DFT results

| compound | symmetry | system | method | remark | result | lab value |
|---|---|---|---|---|---|---|
| pyrite-type magnesium fluoride | - | - | revPBE | - | theoretical width of the largest electronic gap close to EF 7.191 eV; theoretical electronic gap between occupied and empty levels 7.191 eV | MgF2 (P42/mnm): band gap = 12.2 eV |
| Al2PAs | R3m | - | DFT-PBE | - | theoretical width of the largest electronic gap close to EF 1.358 eV; theoretical electronic gap between occupied and empty levels 1.358 eV | - |
| Li16I15Br | Im-3m | - | DFT-PBEsol | - | theoretical width of the largest electronic gap close to EF 4.183 eV; theoretical electronic gap between occupied and empty levels 4.183 eV | - |
| tetragonal hafnium dioxide | - | Ta substitutional on Hf (Ta(Hf)), doped at 1 in 8, biaxially strained by -2% in the (001) plane | HSE03 | - | theoretical width of the largest electronic gap close to EF 4.040 eV; theoretical electronic gap between occupied and empty levels 0.953 eV; total magnetic moment per cell 1 Bohr magnetons; largest on-site spin moment 0.747 Bohr magnetons | undoped HfO2 (phase not stated): band gap = 5.8 eV (approximate) |
| KBe2BO3F2 | R32 | - | HSE06@PBE | - | theoretical width of the largest electronic gap close to EF 8.023 eV; theoretical electronic gap between occupied and empty levels 8.023 eV | optical gap = 8.45 eV (UV absorption edge) |
| ZnCo2S4 | I41/amd | - | SCAN | - | theoretical width of the largest electronic gap close to EF 1.166 eV; theoretical electronic gap between occupied and empty levels 1.166 eV | - |
| spinel MgIn2O4 | Fd-3m | - | DFT-PBEsol | - | theoretical width of the largest electronic gap close to EF 1.919 eV; theoretical electronic gap between occupied and empty levels 1.919 eV | - |
| Ga2PAs | P2 | neutral As on the P site (As(P)) (site 2 of 2), 32-site supercell | LAK | - | theoretical width of the largest electronic gap close to EF 2.002 eV; theoretical electronic gap between occupied and empty levels 2.002 eV | undoped GaP0.5As0.5 (alloy, F-43m): band gap = 2.05 eV |
| InAlN2 | P3m1 | neutral Cu interstitial, 36-atom cell | DFT-PBEsol | - | theoretical width of the largest electronic gap close to EF 0.211 eV; theoretical electronic gap between occupied and empty levels 0.000 eV | Al0.5In0.5N (alloy, wurtzite, P63mc): optical gap = 2.56 eV (film, sputtered on sapphire, degenerate n-type 10^20-10^21 cm-3, Burstein-Moss shifted) |
| InGa2N3 | P63mc | - | hybrid DFT (HSE06) | - | theoretical width of the largest electronic gap close to EF 1.767 eV; theoretical electronic gap between occupied and empty levels 1.767 eV | - |
| wurtzite zinc(II) sulfide | - | Cl substitutional on S (Cl(S)), sublattice concentration 1/18 | RPBE | - | theoretical width of the largest electronic gap close to EF 2.234 eV; theoretical electronic gap between occupied and empty levels 0.000 eV | undoped ZnS (2H, P63mc): band gap = 3.89 eV |
| Ge3Si5 | R3m | - | DFT-PBE | - | theoretical width of the largest electronic gap close to EF 0.506 eV; theoretical electronic gap between occupied and empty levels 0.506 eV | - |
| ScAlO3 (scandium aluminate) | R3c | neutral O vacancy (V(O)), 70-site supercell | PBE0 | doubtful | theoretical width of the largest electronic gap close to EF 3.913 eV | - |
| WSSe | - | neutral Se on the S site (Se(S)) in a sheet, 36-site supercell | DFT-PBEsol | - | theoretical width of the largest electronic gap close to EF 1.736 eV; theoretical electronic gap between occupied and empty levels 1.736 eV | - |
| Sc3InN4 | R-3m | - | PW91 | - | theoretical width of the largest electronic gap close to EF 0.678 eV; theoretical electronic gap between occupied and empty levels 0.678 eV | - |
| Sn3SiS8 | - | two-dimensional crystal | rev-vdW-DF2 | - | theoretical width of the largest electronic gap close to EF 1.208 eV; theoretical electronic gap between occupied and empty levels 1.208 eV | - |
| PbBr2 (lead dibromide) | P3m1 | neutral Br vacancy (V(Br)) (site 2 of 6), 36-site supercell | HSE03 | - | theoretical width of the largest electronic gap close to EF 2.072 eV; theoretical electronic gap between occupied and empty levels 0.442 eV; total magnetic moment per cell 1 Bohr magnetons; largest on-site spin moment 0.091 Bohr magnetons | undoped PbBr2 (Pnma): optical gap = 3.97 eV (8 K, polarized reflectance) |
| GaS (gallium(II) sulfide) | - | two-dimensional crystal | hybrid DFT (HSE06) | - | theoretical width of the largest electronic gap close to EF 3.270 eV; theoretical electronic gap between occupied and empty levels 3.270 eV | - |
| SnGeO4 | Cmmm | neutral native O interstitial (O(i)), 24-site supercell | AM05 | - | theoretical width of the largest electronic gap close to EF 0.737 eV; theoretical electronic gap between occupied and empty levels 0.737 eV | - |
| GeSiO4 | I41md | - | DFT-PBEsol | - | theoretical width of the largest electronic gap close to EF 3.006 eV; theoretical electronic gap between occupied and empty levels 3.006 eV | - |
| Ge3Si | P-1 | neutral Si on the Ge site (Si(Ge)) (next to 2 Ge and 2 Si), 32-site supercell | DFT (LDA) | - | theoretical width of the largest electronic gap close to EF 0.322 eV; theoretical electronic gap between occupied and empty levels 0.322 eV | - |
| HfTiO4 (hafnium titanate) | P21212 | - | SCAN | - | theoretical width of the largest electronic gap close to EF 3.120 eV; theoretical electronic gap between occupied and empty levels 3.120 eV | HfTiO4 (orthorhombic, Pbcn): optical gap = 3.42 eV (nanostructure, nanocrystalline sputtered film, allowed indirect transition, optical transmission) |
| Ge3N4 | I-43d | - | DFT (r2SCAN) | - | theoretical width of the largest electronic gap close to EF 2.435 eV; theoretical electronic gap between occupied and empty levels 2.435 eV | - |
| BaSrTi2O6 (BST50) | R3m | Ni substitutional on Ti (Ni(Ti)) (site 1 of 2), sublattice concentration 1/8 | PBE0 | doubtful | theoretical width of the largest electronic gap close to EF 2.347 eV | Ba0.5Sr0.5TiO3 (alloy, Pm-3m): optical gap = 3.2 eV (film, spin-coated at 8000 rpm on Si(100), annealed 850 C, reflectance Tauc plot) |